Simulation summary

We ran PET-MAD-S 1.6 (machine-learned potential) on ordered Zn0.75Cd0.25F2 (Pm-3m) (remark: without LO-TO splitting) and found that its ω_max(Γ) is 476 cm^-1. We ran HSE06 on GdN (Fm-3m) and found that its largest single-site spin moment (m_max) is 6.876 μ_B. When GdN (Fm-3m) is measured, the ordered moment is 7 μB (film, 79.4 nm, for Gd, SQUID saturation magnetisation). We ran r²SCAN on a sheet of GaTe (on the lattice of GaSe) and found that its E_vac − E_VBM is 4.66 eV. We ran MACE-MPA-0 (machine-learned potential) on alpha-quartz GeO2 (P3_221) and found that its V/N is 14.4 Å³ per atom. Measurements on GeO2 (P3221) find a volume of 13.54 Å³/atom (298 K, diffraction). When ErNbO4 (Cmmm) is calculated with PBE, the unit-cell parameter a is 6.960 Å, the b lattice parameter is 7.168 Å, the unit-cell parameter c is 3.226 Å, the mass per unit volume is 6.688 g/cc and the mean nearest-neighbour distance is 2.033 Å. We ran LAK on Mg2HfSiO6 (R3) (+2.4% uniaxial strain along [0001], other dimensions held) and found that its theoretical energy gap is 5.56 eV. We ran GFN1-xTB (tight binding) on SnGe5 (P3m1) and found that its V/N is 25.6 Å³ per atom. We ran PBEsol on a sheet of CoNbSe4 and found that its average DOS within approximately ±0.2 eV of the Fermi level is 0.555 states/eV per atom, its spin polarization near EF is 14.58 % and its largest single-site spin moment (m_max) is 0.323 μ_B.